Within r2SCAN+rVV10, cubic Ba<sub>2</sub>AlTaO<sub>6</sub> (space group No. 225) is found to have a softest optical mode frequency at q = 0 (negative if unstable) of 143.2 cm-1.

W3Mo (space group P2/m) (-0.75% uniaxial strain along [100]) was studied in DFT (LDA), where its mean density of states in a window of roughly ±0.2 eV centred on E<sub>F</sub> equals 0.498 states/eV per atom and its uniaxial stress σ (positive in tension) equals -2.800 GPa.

LuGa2AlO6 (space group R3) (on the lattice of ScGa2AlO6) was studied in DFT (r2SCAN), where its electron band mass equals 0.36 m₀.

Within DFT-PBEsol, monoclinic K<sub>3</sub>TaNb<sub>2</sub>O<sub>9</sub> (space group No. 8) ((001) plane strained biaxially by +3%) is found to have a strain energy E<sub>s</sub> of 11.50 meV atom⁻¹ and a mean biaxial stress (tension positive) of 4.749 GPa.

Within PET-OMat-S (machine-learned potential), cubic Sc<sub>3</sub>LuN (space group No. 221) is found to have a volume per atom of 19.9 Å³/atom.

Within PBE0@PBE, zinc-blende ZnS is found to have a calculated electronic band gap of 4.07 eV. Measurements on ZnS (F-43m) find a band gap of 3.68 eV (zincblende, 300 K).

tetragonal Sn<sub>3</sub>SeTe<sub>2</sub> (space group No. 139) was studied in PET-OMat-S (machine-learned potential), where its volume per atom equals 31.2 Å³/atom.

Within DFT-PBEsol, orthorhombic Sc<sub>2</sub>InAlN<sub>4</sub> (space group No. 47) ((001) plane strained biaxially by -1.5%) is found to have a hole effective mass (harmonic mean over directions) of 0.316 m₀, a strain energy E<sub>s</sub> of 7.400 meV atom⁻¹ and a mean biaxial stress (tension positive) of -7.160 GPa.

orthorhombic NbWSi<sub>4</sub> (space group No. 38) (+2.4% (010) biaxial strain, out-of-plane dimension fixed) was studied in PET-OMAD-S (machine-learned potential), where its strain energy E<sub>s</sub> equals 19.87 meV atom⁻¹ and its mean biaxial stress (tension positive) equals 8.956 GPa.

Within DFT-PBEsol, rhombohedral CdSrNF (space group No. 160) is found to have a volume per atom of 17.4 Å³/atom.

orthorhombic Co<sub>4</sub>GeSi (space group No. 26) (ferromagnetic configuration) was studied in DFT-PBEsol, where its E<sub>f</sub> equals -0.36 eV/atom.

rhombohedral MgZnSe<sub>2</sub> (space group No. 160) was studied in DFT-PBE, where its bulk modulus equals 50 GPa.

Within PET-MAD-S 1.6 (machine-learned potential), rhombohedral TaSiC<sub>2</sub> (space group No. 160) is found to have a softest optical mode frequency at q = 0 (negative if unstable) of 177.6 cm-1.

Within DFT-PBE, orthorhombic Ti<sub>2</sub>PtPdSi<sub>2</sub> (space group No. 31) ((100) plane strained biaxially by +3%) is found to have a volume per atom of 15.4 Å³/atom.

Co6HfZr2Si6 (space group C2/m) was studied in DFT (LDA), where its mean density of states in a window of roughly ±0.4 eV centred on E<sub>F</sub> equals 0.602 states/eV per atom.

α-LiSiNO was studied in DFT-PBE, where its hole effective mass (harmonic mean over directions) equals 2.217 m₀.

monoclinic CoGe ((001) plane strained biaxially by +1.6%) was studied in DFT (LDA), where its calculated electronic band gap equals 0.00 eV. In experiments on unstrained CoGe (P213), the band gap is 0 eV (metallic, no gap).

Within DFT (r2SCAN), Y2InN3 (space group P-3m1) (at 10 GPa) is found to have a volume per atom of 13.2 Å³/atom.

Within DFT-PBE, cubic Ba<sub>4</sub>HfZr<sub>3</sub>O<sub>12</sub> (space group No. 229) is found to have an E<sub>f</sub> of -3.33 eV/atom.

Within DFT (r2SCAN), cubic Tl<sub>2</sub>InCrF<sub>6</sub> (space group No. 225) is found to have a magnetization M of 0.00 μ_B/atom.

Within DFT-PBEsol, hexagonal HfSi (space group No. 194) (wurtzite starting geometry) (remark: doubtful: it includes the strain energy of another functional's geometry) is found to have a relative energy vs. the Cmmm polymorph of 392.7 meV atom⁻¹.

TaW2Mo2 (space group C2/m) was studied in DFT (r2SCAN), where its volume per atom equals 16.2 Å³/atom.

Within SevenNet-l3i5 (machine-learned potential), monoclinic Bi<sub>2</sub>CTe (space group No. 8) is found to have a volume per atom of 25.0 Å³/atom.

tetragonal BaSrBi<sub>6</sub> (space group No. 123) (uniaxial strain ∥ [100]: -3%, transverse dimensions constant) was studied in DFT-PBE, where its uniaxial stress σ (positive in tension) equals -1.579 GPa.